Ti3VSi2 (space group Cmmm); LDA; density of states within about 0.2 eV of the Fermi level: 0.778 states/eV per atom
SrCr2C2 (space group I4/mmm), +0.5% biaxial strain in the (001) plane; r2SCAN+rVV10; density of states within about 0.2 eV of the Fermi level: 0.467 states/eV per atom; spin polarisation near the Fermi level: 24.42 %; largest spin moment on one atom: 1.819 μB
VW3CN3 (space group P3m1); r2SCAN; density of states within about 0.2 eV of the Fermi level: 0.416 states/eV per atom
Pt (space group Fm-3m); PBEsol; density of states within about 0.2 eV of the Fermi level: 1.768 states/eV per atom; mean Fermi velocity: 4.373 10⁵ m/s; Drude plasma energy (mean over directions): 8.910 eV; resistivity times mean free path, ρλ (mean over directions): 3.450 10⁻¹⁶ Ω m² [experiment: plasma energy = 5.15 eV (Drude fit by eye to infrared optical constants)]
LaPd2Pt2Ag (space group No. 44), constrained to the SrPd2Pt2Ag lattice; MS-B86bl; density of states within about 0.2 eV of the Fermi level: 0.740 states/eV per atom
Mn2SnSe4 (space group P2/m); AM05; density of states within about 0.2 eV of the Fermi level: 0.162 states/eV per atom; largest spin moment on one atom: 4.138 μB
MgPtPdSi (space group No. 216); HSEsol; density of states within about 0.2 eV of the Fermi level: 0.299 states/eV per atom; mean Fermi velocity: 10.60 10⁵ m/s; shear modulus (Hill average): 32.19 GPa; Young's modulus (Hill average): 90.95 GPa; elastic constant C11: 201.0 GPa; elastic constant C12: 160.0 GPa
MnAgZnIn (space group No. 99), [110] axis strained uniaxially by -1.5%; AM05; density of states within about 0.2 eV of the Fermi level: 0.520 states/eV per atom; mean Fermi velocity: 4.092 10⁵ m/s; largest spin moment on one atom: 2.967 μB; uniaxial stress, positive in tension: -1.167 GPa
IrRhCdIn (space group No. 216); r2SCAN; density of states within about 0.2 eV of the Fermi level: 0.320 states/eV per atom; mean Fermi velocity: 7.382 10⁵ m/s
Hf6TeSe3 (space group Amm2), +1.5% biaxial strain in the (001) plane, other dimensions held; HSE06+D3(BJ); density of states within about 0.2 eV of the Fermi level: 0.281 states/eV per atom; energy relative to the unstrained cell: 9.150 meV/atom; mean in-plane stress, positive in tension: 4.544 GPa
Sn3InN (space group Pm-3m); PBEsol; density of states within about 0.2 eV of the Fermi level: 0.474 states/eV per atom
Hf3C2F (space group No. 164); PBEsol; density of states within about 0.2 eV of the Fermi level: 0.333 states/eV per atom; shear modulus (Hill average): 59.34 GPa; Young's modulus (Hill average): 157.8 GPa; elastic constant C11: 323.1 GPa; elastic constant C12: 131.1 GPa; elastic constant C13: 93.84 GPa